{"formula": "chalcopyrite CdGeP2", "sg": "I-42d", "xc": "LAK", "volume [Å³/atom]": 24, "measured": "volume 22.15 Å³/atom (diffraction)"}
{"formula": "Ge5STe4", "sg": "R-3m", "xc": "DFT (PBEsol)", "volume [Å³/atom]": 24}
{"formula": "Co4Pd3Fe2", "sg": "C2/m", "xc": "DFT (PBEsol)", "volume [Å³/atom]": 12}
{"formula": "In3Ga3PAs5", "sg": "R3", "case": "+0.5% uniaxial strain along [0001]", "xc": "MACE-MPA-0 (machine-learned potential)", "volume [Å³/atom]": 26}
{"formula": "Nb3Au2", "sg": "I4/mmm", "case": "ε_biax = +0.5% in the (001) plane", "xc": "PET-OMAD-S (machine-learned potential)", "volume [Å³/atom]": 17, "measured": "unstrained Nb3Au2 (I4/mmm): volume 17.34 Å³/atom (diffraction)"}
{"formula": "LaNiAl", "sg": "P-6m2", "xc": "rSCAN", "volume [Å³/atom]": 22}
{"formula": "CoPd3", "sg": "I4/mmm", "xc": "DFT (PBEsol)", "volume [Å³/atom]": 14}
{"formula": "Zr4Rh4SbAs3", "sg": "P-43m", "case": "-1.5% uniaxial deformation along [001]", "xc": "PET-OMAD-S (machine-learned potential)", "volume [Å³/atom]": 19}
{"formula": "MgZn5S4Se2", "sg": "P3m1", "case": "P = 3 GPa", "xc": "PET-OMat-S (machine-learned potential)", "volume [Å³/atom]": 21}
{"formula": "BaS6", "sg": "C2/c", "xc": "MACE-MPA-0 (machine-learned potential)", "volume [Å³/atom]": 29}
{"formula": "TiNbNiSi3", "sg": "Amm2", "xc": "DFT (PBEsol)", "volume [Å³/atom]": 14}
{"formula": "La12NiAuIn4", "sg": "P-62m", "xc": "r2SCAN meta-GGA", "volume [Å³/atom]": 32}